## Cr3Si-type Ti₃Pt
EAM (force field) results
average volume per atom: 17.2 Å^3/atom
measured: volume 15.91 Å³/atom (diffraction)

## Li₂TlI₃ (space group P-4m2), pressure: 2 GPa
vdW-DF3-opt1 results
average volume per atom: 30.2 Å^3/atom

## L21 TaNi₂Al
WC results
average volume per atom: 13.0 Å^3/atom

## K2SeS (space group P63mc), +4.5% biaxial strain in the (0001) plane
PBEsol results
average volume per atom: 32.7 Å^3/atom

## HfTaPdSi2 (space group Cm)
PBEsol results
average volume per atom: 15.5 Å^3/atom

## Mg2NbN3 (space group C2/c)
r2SCAN results
average volume per atom: 12.3 Å^3/atom

## Fe2B (space group C2/m)
SevenNet-0 (machine-learned potential) results
average volume per atom: 9.2 Å^3/atom
measured: Fe2B (I4/mcm): volume 9.24 Å³/atom (diffraction)

## Ba₃Sr₃P₃ICl₂ (space group Cm), ε_biax = -1.2% in the (001) plane
PET-OMat-S (machine-learned potential) results
average volume per atom: 34.7 Å^3/atom

## YHfGa₆ (space group P4/mmm)
SOGGA results
average volume per atom: 17.3 Å^3/atom

## TaPdS₂ (space group P-6m2)
r2SCAN results
average volume per atom: 17.9 Å^3/atom

## BaPt₂As (space group I-42d), pressure: 0.5 GPa
HSE06 results
average volume per atom: 27.5 Å^3/atom

## L12 VCo₃
SevenNet-0 (machine-learned potential) results
average volume per atom: 10.9 Å^3/atom
measured: VCo3 (P6/mmm): volume 11.21 Å³/atom (diffraction)

## Cu₂HgTiS₄ (space group I-42m)
PBEsol results
average volume per atom: 19.6 Å^3/atom

## InGaAs₂ (space group Cm)
HSE06 results
average volume per atom: 25.6 Å^3/atom

## Al₄N₃P (space group P-43m), ε_biax = +0.75% in the (001) plane
vdW-DF-cx results
average volume per atom: 13.0 Å^3/atom

## TaVW₂ (space group P2/m)
r2SCAN results
average volume per atom: 15.7 Å^3/atom

## Zn4Se3Te (space group Cm)
rev-vdW-DF2 results
average volume per atom: 24.9 Å^3/atom

## Nb₅Pd (space group Cmmm), ε_biax = +2% in the (010) plane
AM05 results
average volume per atom: 17.5 Å^3/atom

## InAl₄As₄Sb (space group R3m)
PBEsol results
average volume per atom: 25.1 Å^3/atom

## Ga2Se2S (space group Cm), -1.5% biaxial strain in the (100) plane
PET-OMAD-S+D3(BJ) (machine-learned potential) results
average volume per atom: 20.4 Å^3/atom

## Rb2NaRhI4Br2 (space group C2/m), at 2 GPa
PET-OMat-S (machine-learned potential) results
average volume per atom: 33.9 Å^3/atom

## Ca2PbBr6 (space group C2/m), +2.4% biaxial strain in the (001) plane
HSE06+D3(BJ) results
average volume per atom: 33.2 Å^3/atom

## Co₂NiAl (space group P4/mmm)
mBEEF results
average volume per atom: 11.2 Å^3/atom

## TlInZnSiTe₄ (space group I222), uniaxial [100] strain of +1%
HISS results
average volume per atom: 30.8 Å^3/atom

## TiZr₃ (space group Pm-3m)
EAM (force field) results
average volume per atom: 21.7 Å^3/atom

## FrCs₃Br₄Cl₄ (space group Amm2)
PBEsol results
average volume per atom: 40.5 Å^3/atom

## NbWB (space group Cmcm)
HSE06 results
average volume per atom: 12.8 Å^3/atom

## VPd7 (space group I4/mmm), +2% uniaxial strain along [110]
MEAM (force field) results
average volume per atom: 14.7 Å^3/atom

## NaAlHfPbO₆ (space group R3)
HSE06 results
average volume per atom: 11.8 Å^3/atom

## bismuth-I, uniaxial [1-100] strain of -1.5%
PET-OMat-S (machine-learned potential) results
average volume per atom: 36.5 Å^3/atom
measured: unstrained Bi (R-3m): volume 35.38 Å³/atom (diffraction)

## SrCa₂Cd₃Se₆ (space group C2)
r2SCAN results
average volume per atom: 25.4 Å^3/atom

## AgCuZnPbTe4 (space group I-4)
r2SCAN results
average volume per atom: 31.2 Å^3/atom